Crystal; Symmetry; Case; Method; Remark; Result; expt.
A15 Mo3Ge; Pm-3n, #223; -; BLYP; doubtful; electronic DOS in a window of about ±0.2 eV centered on the Fermi energy 0.579 states/eV per atom; -
calcium nickel fluoride (CaNiF3); Pm-3m, #221; -; DFT (r2SCAN); -; "electronic DOS in a window of about ±0.2 eV centered on the Fermi energy 0.511 states/eV per atom; near-EF spin polarization -69.82 %; maximum site-projected spin moment 1.244 μB"; -
Ni3Sn2P2; R-3m; -; DFT (r2SCAN); -; electronic DOS in a window of about ±0.2 eV centered on the Fermi energy 0.538 states/eV per atom; -
tungsten silicide (WSi); Pm-3m, #221; -; PW91; -; electronic DOS in a window of about ±0.2 eV centered on the Fermi energy 1.100 states/eV per atom; -
fluorite-type cobalt disilicide; Fm-3m, #225; -1% uniaxial strain along [110]; DFT (LDA); -; "electronic DOS in a window of about ±0.2 eV centered on the Fermi energy 0.332 states/eV per atom; mean magnitude of the group velocity on the Fermi surface 7.592 10⁵ m/s; E_strained − E_unstrained 0.812 meV per atom; longitudinal stress in uniaxial tension (+) or compression (−) -2.140 GPa"; -
rutile-type ruthenium dioxide; -; +1% biaxial strain in the (001) plane; PW91; -; electronic DOS in a window of about ±0.2 eV centered on the Fermi energy 0.586 states/eV per atom; -
Ba; Im-3m; +2.4% uniaxial strain along [111], other dimensions held; optB86b-vdW; -; "electronic DOS in a window of about ±0.2 eV centered on the Fermi energy 1.248 states/eV per atom; mean magnitude of the group velocity on the Fermi surface 3.906 10⁵ m/s; E_strained − E_unstrained 2.194 meV per atom; longitudinal stress in uniaxial tension (+) or compression (−) 0.552 GPa"; -
TaRuRhTi intermetallic; P4mm, #99; -; WC; -; "electronic DOS in a window of about ±0.2 eV centered on the Fermi energy 0.818 states/eV per atom; mean magnitude of the group velocity on the Fermi surface 3.684 10⁵ m/s"; -
L12 Ni3Ge; -; +2.4% uniaxial strain along [111], other dimensions held; DFT (LDA); doubtful; electronic DOS in a window of about ±0.2 eV centered on the Fermi energy 0.477 states/eV per atom; -
bcc potassium; -; +2% uniaxial strain along [110], other dimensions held; DFT-PBEsol; -; "electronic DOS in a window of about ±0.2 eV centered on the Fermi energy 0.742 states/eV per atom; mean magnitude of the group velocity on the Fermi surface 8.339 10⁵ m/s; intraband plasma frequency ωp (isotropic average) 4.186 eV; mean ρ0 × λ over crystal directions 22.17 10⁻¹⁶ Ω m²; E_strained − E_unstrained 0.485 meV per atom; longitudinal stress in uniaxial tension (+) or compression (−) 0.116 GPa"; unstrained K (Im-3m): plasma energy 3.84 eV (300 K, extrapolated from infrared, Drude fit from infrared)
LaRh2Si2; I4/mmm; -; DFT (r2SCAN); -; "electronic DOS in a window of about ±0.2 eV centered on the Fermi energy 0.479 states/eV per atom; intraband plasma frequency ωp (isotropic average) 4.087 eV; ωp (basal plane) 3.451 eV; c-axis Drude plasma frequency 5.128 eV; mean ρ0 × λ over crystal directions 15.46 10⁻¹⁶ Ω m²; in-plane ρ0 × λ (⊥ c) 19.24 10⁻¹⁶ Ω m²"; -
YIr2; Fd-3m; on the lattice of YAl2; DFT-PBEsol; -; "electronic DOS in a window of about ±0.2 eV centered on the Fermi energy 0.711 states/eV per atom; intraband plasma frequency ωp (isotropic average) 2.405 eV; mean ρ0 × λ over crystal directions 25.56 10⁻¹⁶ Ω m²"; -
Al1 As1 N1 P1; Pmm2, #25; on the lattice of GaAlNP; DFT-PBEsol; -; "electronic DOS in a window of about ±0.2 eV centered on the Fermi energy 0.274 states/eV per atom; mean magnitude of the group velocity on the Fermi surface 6.140 10⁵ m/s; intraband plasma frequency ωp (isotropic average) 4.601 eV; mean ρ0 × λ over crystal directions 16.73 10⁻¹⁶ Ω m²"; -
beta-tin; I41/amd, #141; -; DFT (LDA); -; "electronic DOS in a window of about ±0.2 eV centered on the Fermi energy 0.461 states/eV per atom; mean magnitude of the group velocity on the Fermi surface 13.06 10⁵ m/s; energy relative to the diamond cubic phase -18.08 meV per atom"; -
fluorite-type LuH2; Fm-3m; at 4 GPa; DFT (LDA); -; "electronic DOS in a window of about ±0.2 eV centered on the Fermi energy 0.188 states/eV per atom; mean magnitude of the group velocity on the Fermi surface 7.193 10⁵ m/s; intraband plasma frequency ωp (isotropic average) 5.229 eV; mean ρ0 × λ over crystal directions 13.22 10⁻¹⁶ Ω m²"; -
bcc lithium; -; -; DFT (LDA); -; "electronic DOS in a window of about ±0.2 eV centered on the Fermi energy 0.475 states/eV per atom; mean magnitude of the group velocity on the Fermi surface 8.249 10⁵ m/s; intraband plasma frequency ωp (isotropic average) 6.857 eV; mean ρ0 × λ over crystal directions 8.947 10⁻¹⁶ Ω m²"; plasma energy 6.4 eV (by fitting optical data)